{"compound": "LiAuF4", "space_group": "P4/mcc", "method": "DD-r2SCANH with spin-orbit coupling", "theoretical VBM–CBM gap [eV]": 7.72}
{"compound": "2H-tungsten(IV) selenide", "space_group": "P6₃/mmc", "method": "HSE06", "theoretical VBM–CBM gap [eV]": 1.53, "measured": "band gap = 1.23 eV"}
{"compound": "Na₂RbBO₃", "space_group": "Pmmn", "method": "r2SCAN", "theoretical VBM–CBM gap [eV]": 3.84}
{"compound": "LaKTe₄", "space_group": "P4/nbm", "method": "r2SCAN+rVV10", "theoretical VBM–CBM gap [eV]": 0.67}
{"compound": "ThPO₃F₃", "space_group": "Pc", "method": "HSE06", "theoretical VBM–CBM gap [eV]": 7.12}
{"compound": "EuTe", "space_group": "Pm-3m", "method": "r2SCAN", "theoretical VBM–CBM gap [eV]": 0.00, "measured": "EuTe (Fm-3m): band gap = 2.0 eV (4f-5d, optical spectroscopy)"}
{"compound": "BiCsO₂", "space_group": "C2/c", "method": "HSE06", "theoretical VBM–CBM gap [eV]": 3.39}
{"compound": "elemental antimony", "space_group": "Im-3m", "method": "r2SCAN+rVV10", "theoretical VBM–CBM gap [eV]": 0.00, "measured": "Sb (amorphous): band gap = 0.1 eV"}
{"compound": "LuSBr", "space_group": "Pnma", "method": "r2SCANh", "theoretical VBM–CBM gap [eV]": 3.62}
{"compound": "PdBrCl", "space_group": "I-4", "method": "r2SCAN+rVV10", "theoretical VBM–CBM gap [eV]": 0.96}
{"compound": "Zr2Al4C5", "space_group": "R-3m", "method": "PBE", "theoretical VBM–CBM gap [eV]": 0.00}
{"compound": "PX-phase lead titanium oxide", "method": "an optimally tuned hybrid with spin-orbit coupling", "theoretical VBM–CBM gap [eV]": 3.67}
{"compound": "lithium cyanide", "space_group": "Pnma", "method": "PBE", "theoretical VBM–CBM gap [eV]": 5.76}
{"compound": "TlRbTe", "space_group": "P31m", "method": "HSE06", "theoretical VBM–CBM gap [eV]": 1.14}
{"compound": "V₃Al₃O₈", "space_group": "R-3m", "method": "r2SCAN+U", "theoretical VBM–CBM gap [eV]": 0.23}
{"compound": "LuOF", "space_group": "R-3m", "method": "HSE06", "theoretical VBM–CBM gap [eV]": 6.98}
{"compound": "Sn₂Hf₃Se₈", "space_group": "R-3m", "method": "HSE06", "theoretical VBM–CBM gap [eV]": 0.71}
{"compound": "Zn₃Cs₂TeS₃", "space_group": "Pna2₁", "method": "HSEsol", "theoretical VBM–CBM gap [eV]": 3.34}
{"compound": "V₅Te₄", "space_group": "C2/m", "method": "r2SCAN", "theoretical VBM–CBM gap [eV]": 0.00}
{"compound": "LaLi₂KAs₂", "space_group": "P-3m1", "method": "r2SCAN", "theoretical VBM–CBM gap [eV]": 1.31}
{"compound": "PdIF", "space_group": "Pc", "method": "r2SCAN+rVV10", "theoretical VBM–CBM gap [eV]": 0.41}
{"compound": "AlRh₄FeSc₂B₂", "space_group": "P4/mbm", "method": "r2SCAN", "theoretical VBM–CBM gap [eV]": 0.00}
{"compound": "Lu2CCl2", "space_group": "R-3m", "system": "start: r²SCAN", "method": "GW (G0W0 from r2SCAN)", "theoretical VBM–CBM gap [eV]": 1.93}
{"compound": "ZnHg₃Te₂Cl₄", "space_group": "P6₃mc", "method": "HSE06", "theoretical VBM–CBM gap [eV]": 4.02}